Experiment gives unstrained ZrO (Fm-3m) a volume of 12.33 Å³/atom (diffraction). With LAK, we obtain for hexagonal ZrO in P-62m, No. 189 (+0.8% [1-100] uniaxial strain) a cell volume per atom of 13.4 Å³/atom.